First-principles data

hybrid DFT (HSE06) predicts that TaGaC2 [P63mc] has a calculated band gap of 1.19 eV.
PBEsol+D3(BJ) predicts that Al8Te2Se3S3 [Cm] has a calculated band gap of 1.03 eV.
PW91 predicts that TiHf2Pb3O9 [Pm] has a calculated band gap of 2.59 eV.
hybrid DFT (HSE06) predicts that Al4Se3Te3 [P2/m] has a calculated band gap of 0.00 eV.
DFT-PBE gives MoWN2 [C2/m] a calculated band gap of 0.00 eV.
DFT (LDA) gives TiCaO2Cl2 [Pmm2] a calculated band gap of 1.38 eV.
vdW-DF-C09 predicts that CuMnV2S7 [C2] has a calculated band gap of 0.00 eV.
DFT (r2SCAN) predicts that Ca2GeO4 [P21/c] has a calculated band gap of 4.69 eV.
PBE+D3(BJ) predicts that W2Mo2Se3Te5 [Pm] (+0.5% uniaxial strain along [010]) has a calculated band gap of 0.00 eV.
PBE0@PBE predicts that InGa7N8 [P3m1] has a calculated band gap of 2.76 eV.
DFT-PBE gives Pb5STe4 [I4/mmm] (-0.75% biaxial strain in the (001) plane) a calculated band gap of 0.44 eV.
hybrid DFT (HSE06) gives AgCuCs6O2 [P-6m2] (-1% biaxial strain in the (0001) plane) (remark: doubtful: the k-points may have missed a band edge, or a crossing of bands) a calculated band gap of 2.30 eV.
DFT (LDA) gives YNbCoAu [Amm2] (at 12 GPa) a calculated band gap of 0.00 eV.
HSE06@PBE gives alpha-LaB3O6 (+1.2% biaxial strain in the (001) plane) a calculated band gap of 7.89 eV.
MS2 gives L11 CoPt [R-3m] (spins ferromagnetic) a calculated band gap of 0.00 eV. In the lab, CoPt (phase not stated) shows a band gap of 0 eV (metallic, no gap).
GFN1-xTB (tight binding) predicts that anatase TiO2 (+1.5% shear strain between [100] and [001]) has a calculated band gap of 1.73 eV. As measured, unstrained TiO2 (anatase, I41/amd) has a band gap of 3.2 eV.
hybrid DFT (HSE06) predicts that TiSiC2 [P63mc] (+1.5% biaxial strain in the (0001) plane) has a calculated band gap of 1.88 eV.
revPBE gives TiBaTe2H2 [Pmm2] (+2.25% biaxial strain in the (100) plane, other dimensions held) a calculated band gap of 0.21 eV.
DFT (LDA) predicts that MgPb3O4 [I4mm] has a calculated band gap of 2.08 eV.
HSEsol predicts that KNiPS4 [P42/mnm] (+3% biaxial strain in the (001) plane, other dimensions held) has a calculated band gap of 2.85 eV.
DFT (r2SCAN) gives MoWS2Se2 [Pm] (-1.5% biaxial strain in the (001) plane, other dimensions held) a calculated band gap of 0.86 eV. Measurements on MoWS2Se2 (alloy, P63/mmc) find an optical gap of 1.74 eV (nanostructure, UV-Vis absorbance).
GW (G0W0@PBE) predicts that GaAl3N4 [Pm-3m] (at 6 GPa) has a calculated band gap of 3.56 eV. As measured, GaAl3N4 (alloy, P63mc) has a band gap of 5.2 eV (film, doped, 295 K, photoluminescence).
GW (G0W0@PBE) gives Al2InScN4 [I-4] a calculated band gap of 3.61 eV.
PBE+D3(BJ) gives NbWS3Te [Pm] (+1% biaxial strain in the (001) plane, other dimensions held) a calculated band gap of 0.00 eV.
PBEsol+D3(BJ) gives kyawthuite (BiSbO4) (+2.4% shear strain between [010] and [001]) a calculated band gap of 2.48 eV.
DFT (r2SCAN) gives YAl5N6 [P-3m1] a calculated band gap of 0.58 eV.
optB86b-vdW gives HfGeSi2O8 [Pm] (+3% biaxial strain in the (010) plane) a calculated band gap of 1.85 eV.
PBE+D4 predicts that ZnMgSi2N4 [Pc] (+5.4% shear strain between [010] and [001]) has a calculated band gap of 3.32 eV.
GW (G0W0@PBE) gives GeSi2 [Imm2] (+1.6% biaxial strain in the (001) plane, other dimensions held) a calculated band gap of 0.87 eV.
DFT-PBEsol gives ZrNbCN [P4mm] (P4mm order with 17% unlike pairs) a calculated band gap of 0.00 eV.
DFT (r2SCAN) gives luzonite AlGa3As4 (+2.4% biaxial strain in the (001) plane) a calculated band gap of 0.93 eV. In experiments on Ga0.75Al0.25As (alloy, F-43m), the band gap is 1.81 eV (film, 300 K, direct, reflectivity).
DFT (r2SCAN) predicts that Ga3Al3N4As2 [Pmm2] (+2% uniaxial strain along [010]) has a calculated band gap of 0.00 eV.